{"compound": "epsilon-TaN", "space_group": "P6̄2m", "system": "uniaxial strain ε = +1% along [11̄00]", "method": "GGA-PBEsol", "volume per atom [Å^3/atom]": 11.3, "experiment": "unstrained TaN (P-62m): volume = 11.34 Å³/atom (diffraction)"}
{"compound": "PdSe₂", "space_group": "Pa3̄", "system": "pressurized to 4 GPa", "method": "GGA-PBEsol", "volume per atom [Å^3/atom]": 18.7, "experiment": "PdSe2 (Pbca) at ambient pressure: volume = 21.20 Å³/atom (diffraction)"}
{"compound": "Sr2Ca2SbBiO", "space_group": "I4mm", "method": "SevenNet-0+D3(BJ) (machine-learned potential)", "volume per atom [Å^3/atom]": 27.5}
{"compound": "Li₂PbSnS₂Se₂", "space_group": "P2", "system": "P2-ordered, unlike-pair fraction 44%", "method": "r²SCAN", "volume per atom [Å^3/atom]": 24.1}